{"compound": "LiSr2AgO4", "space_group": "P4/mmm, No. 123", "system": "-3% uniaxial strain along [001]", "method": "r2SCAN+rVV10", "energy relative to the unstrained cell [meV/atom]": 6.566, "uniaxial stress, positive in tension [GPa]": -5.197}
{"compound": "MoIrAl", "space_group": "Imma, No. 74", "method": "HISS", "density of states within about 0.2 eV of the Fermi level [states/eV per atom]": 0.547}
{"compound": "Ca2CdWO6", "space_group": "R3, No. 146", "method": "CHGNet 0.3.0+D3(BJ) (machine-learned potential)", "shear modulus (Hill average) [GPa]": 31.49, "Young's modulus (Hill average) [GPa]": 85.24, "elastic constant C11 [GPa]": 171.8, "elastic constant C12 [GPa]": 106.4, "elastic constant C13 [GPa]": 67.34, "elastic constant C33 [GPa]": 102.0}
{"compound": "AgAlS2", "space_group": "P3m1, No. 156", "system": "-0.5% biaxial strain in the (10-10) plane", "method": "HSE06", "remark": "without LO-TO splitting", "highest zone-center phonon [cm⁻¹]": 451}
{"compound": "La4Sc", "space_group": "R-3m, No. 166", "system": "at 2 GPa", "method": "PET-MAD-S 1.6 (machine-learned potential)", "remark": "without LO-TO splitting", "highest zone-center phonon [cm⁻¹]": 141}
{"compound": "NbV2Al3", "space_group": "C2/m, No. 12", "method": "PBEsol", "bulk modulus [GPa]": 154}
{"compound": "Sr2ScTaO6", "space_group": "P4/mmm", "method": "r2SCAN", "electron effective mass [electron masses]": 0.62}
{"compound": "Zr3ZnAl2", "space_group": "P4/mmm, No. 123", "method": "AM05", "volume [Å³ per atom]": 18.4}
{"compound": "TaNi2Si2", "space_group": "I4/mmm, No. 139", "method": "HSEsol", "volume [Å³ per atom]": 12.3}
{"compound": "ordered Zn0.8Hg0.2Se0.2Te0.8", "space_group": "I-4, No. 82", "method": "HSE06", "calculated band gap [eV]": 1.63}
{"compound": "ZrPt2Se4Te2", "space_group": "P-3m1, No. 164", "method": "PBEsol", "remark": "doubtful: it includes the strain energy of another functional's geometry", "formation energy [eV per atom]": -0.66}
{"compound": "As2S2Se", "space_group": "R-3m, No. 166", "method": "HSE06+D3", "density [g/cm³]": 4.603, "mean distance to the nearest neighbour [Å]": 2.533, "lattice constant a [Å]": 3.635, "lattice constant c [Å]": 27.71, "mean distance from the As site to its 6 nearest neighbours [Å]": 2.617}
{"compound": "ordered W1.5Mo1.5Ru", "space_group": "P-4m2, No. 115", "method": "HSE06", "volume [Å³ per atom]": 15.1}
{"compound": "ordered LiInTe0.5Se1.5", "space_group": "C2, No. 5", "method": "PBEsol+D3(BJ)", "hole mass (harmonic mean over directions) [m_e]": 0.403}
{"compound": "Lu2O2Te", "space_group": "P-3m1", "system": "+1% biaxial strain in the (10-10) plane, other dimensions held", "method": "LDA", "remark": "doubtful: the gap is so narrow that the bands may be crossed or inverted", "calculated smallest direct gap [eV]": 0.200}
{"compound": "Li2O", "space_group": "P4_2/mnm, No. 136", "experimental value": "Li2O (Fm-3m): volume = 8.22 Å³/atom (diffraction)", "method": "vdW-DF-C09", "volume [Å³ per atom]": 9.8}